Calculated properties

RbNa4CuO2Se [P4/mmm] / HSE12 / C13 15.56 GPa / C33 88.56 GPa / C44 8.28 GPa / Poisson's ratio (Voigt–Reuss–Hill average) 0.296 / longitudinal acoustic velocity (polycrystalline average) 4.348 km s⁻¹ / polycrystalline transverse sound velocity 2.339 km s⁻¹
NaAuF4 (sodium gold fluoride) [I4/mcm] / r2SCAN (remark: without LO-TO splitting) / highest optical phonon frequency at Γ 580 1/cm
Sn3SeS5 [P3m1], +0.75% (0001) biaxial strain / vdW-DF-cx / calculated lowest direct bandgap 1.236 eV
V-Pt-Zn compound V6PtZn [Pm-3] / PBEsol / lowest ω_opt(Γ) (< 0 if imaginary) 131.6 1/cm
Lu2GaTe (lutetium gallium telluride) [R-3m] / optB88-vdW / atomic volume 25.9 Å^3/atom
Ni-Ag-Cu-In compound Ni2AgCuIn2 [P3m1], (11-20) plane strained biaxially by -3%, remaining dimensions unchanged / PBEsol / calculated VBM–CBM gap 0.00 eV
MgCdSeTe [R3m] / BEEF-vdW / atomic volume 32.1 Å^3/atom
Nb-Au compound NbAu [Pmma] / HSE06 / DOS within ~0.2 eV of EF 0.558 states/eV per atom
In2MnCuF6 (indium manganese copper fluoride) [Fm-3m] / PBEsol / formation energy per atom -1.79 eV atom⁻¹
ZrRu2Ge (zirconium ruthenium germanide) [Fm-3m] / r2SCAN / bulk modulus B 225 GPa
Ag2CdZrS4 (silver cadmium zirconium sulfide) [I-42m], -1.5% (100) biaxial strain / mBEEF / ΔE vs. the undeformed cell 1.645 meV/atom / avg. in-plane stress (+ = tension) -0.617 GPa
BaMgBiF (barium magnesium bismuth fluoride) [P4/nmm] / WC / electron band mass 0.33 mₑ
Ni-In-Sn compound Ni4In5Sn3 [P-43m] / PBEsol (remark: doubtful) / mixing energy relative to NiSn2 and NiIn2 in the Fm-3m structure -21.00 meV/atom
Pb3GeSSe3 [Cm], with the lattice vectors of Pb3SnSSe3 / r2SCAN / calculated lowest direct bandgap 0.910 eV
CsYIn2I4Br2 [P1] / r2SCAN0 / calculated VBM–CBM gap 3.85 eV
SrCu2O2 [I41/amd], +1% uniaxial strain along [001] / r2SCAN+D4 / atomic volume 14.4 Å^3/atom
Sc3BPb [Pm-3m] / PET-OMAD-S (machine-learned potential) (remark: without LO-TO splitting) / highest optical phonon frequency at Γ 473 1/cm
Ti4Ru [R-3m] / WC / DOS within ~0.4 eV of EF 1.060 states/eV per atom
PdO2 (palladium oxide) [P-3m1] / vdW-DF3-opt1 / electron band mass 0.71 mₑ
MoSnS2Se2 [Pm] / r2SCAN+rVV10 (remark: without LO-TO splitting) / highest optical phonon frequency at Γ 364 1/cm
ScClIBr [C2] / HSE06+D3 / density 3.474 g cm⁻³ / average nearest-neighbor distance 2.629 angstrom / a-axis lattice constant 6.936 angstrom / cell length b 11.52 angstrom / lattice constant c 7.093 angstrom / lattice angle β of the conventional cell 104.2 degrees
Hg2SiTe4 [I-42m] / LDA / hole effective mass (harmonic mean over directions) 0.175 mₑ / modulus of rigidity (Hill average) 13.64 GPa / VRH Young's modulus 35.60 GPa / C11 47.31 GPa / C12 17.48 GPa
GeSi2 [P-3m1], +0.5% (0001) biaxial strain / Tersoff (force field) / atomic volume 21.0 Å^3/atom
2H-GaS, +3% uniaxial deformation along [11-20], cell otherwise fixed / HSE06+D3 (remark: without LO-TO splitting) / highest optical phonon frequency at Γ 359 1/cm; vs measured: unstrained GaS (layered hexagonal, P63/mmc): highest zone-centre phonon = 359 cm⁻¹ (Raman spectroscopy)
Ga5AlP2As4 [R3], +2.4% uniaxial strain along [1-100] / GFN1-xTB (tight binding) (remark: without LO-TO splitting) / highest optical phonon frequency at Γ 359 1/cm
kesterite Cu2ZnSnSe4 / HSE06 / calculated lowest direct bandgap 0.901 eV; vs measured: band gap = 1.0 eV (tetragonal)
Al2B3N5 [I-4m2], -1% (100) biaxial strain / PBEsol / ΔE vs. the undeformed cell 3.720 meV/atom / avg. in-plane stress (+ = tension) -7.705 GPa
In5N2P2As [R3m], +1.6% (0001) biaxial strain / PET-MAD-S 1.6 (machine-learned potential) / atomic volume 22.3 Å^3/atom
NiSn [P63/mmc] / BEEF-vdW / atomic volume 17.9 Å^3/atom; vs measured: volume = 18.18 Å³/atom (diffraction)
rhombohedral BaTiO3, under uniaxial strain of +1.5% in the [11-20] direction / PBEsol / lowest ω_opt(Γ) (< 0 if imaginary) 74.62 1/cm / mean electronic dielectric constant ε∞ 5.943 / n∞ (orientational average) 2.438; vs measured: unstrained BaTiO3 (P4mm): electronic permittivity = 5.8 (from n squared); unstrained BaTiO3 (perovskite, P4mm): refractive index = 2.4
Au2MgSiTe4 [I-4] / PBEsol (remark: doubtful: the gap is so narrow that the bands may be crossed or inverted) / calculated VBM–CBM gap 0.08 eV
InScO3 (indium scandium oxide) [R32] / PBEsol / electron band mass 0.35 mₑ